Computed values

## CoPt2 in I4/mmm, no. 139, (100) facet, 4.0 Å thick
HSE06 results
remark: doubtful: it includes the strain energy of another functional's geometry
surface energy γ: 1.99 J m-2

## NbWTe4 in Cm
r2SCAN+D3(BJ) results
cell volume per atom: 26.0 Å3/atom

## BiNbZr2 in P4/mmm, no. 123, (110) facet, 10.4 Å thick
HSE06 results
density of states within about 0.2 eV of the Fermi energy: 0.608 states/eV per atom

## Cu2TeY2 in P-6m2, no. 187
SevenNet-0 (machine-learned potential) results
B0: 60 GPa

## chalcopyrite BeCN2
PET-OMAD-S+D3(BJ) (machine-learned potential) results
cell volume per atom: 6.0 Å3/atom

## Ga2SbZr5 in Fmmm, no. 69, V_Ga× defect, 32-atom host supercell
HSE06 results
density of states within about 0.4 eV of the Fermi energy: 0.807 states/eV per atom

## cubic perovskite GeO3Pb
vdW-DF results
cell volume per atom: 12.7 Å3/atom
observed: GeO3Pb (R-3): volume = 17.08 Å³/atom (293 K, diffraction)

## ordered Hf0.4Zr0.6Se2 in C2/m, no. 12
HSE06+D3 results
cell volume per atom: 25.8 Å3/atom

## LaYOs4 in F-43m, neutral Y vacancy, 48-atom cell, from the pure elements
HSE06 results
remark: doubtful: it includes the strain energy of another functional's geometry
E_f: 4.61 eV

## Ba2Mg17 in R-3m, no. 166, K_Ba defect, 1 in every 4 substituted
r2SCAN results
unit cell dimension a: 10.64 Å
cell parameter along the c axis: 15.53 Å
average distance from the dopant site to its 19 nearest neighbors: 3.930 Å
relative variation of the volume per atom: 0.123 %

## C5Ta3V2 in C2/m, no. 12, (100) facet, 13.3 Å thick
r2SCAN results
density of states within about 0.2 eV of the Fermi energy: 0.340 states/eV per atom

## AcBiLi2RbSb in C2/m, no. 12
r2SCAN+D3(BJ) results
cell volume per atom: 32.1 Å3/atom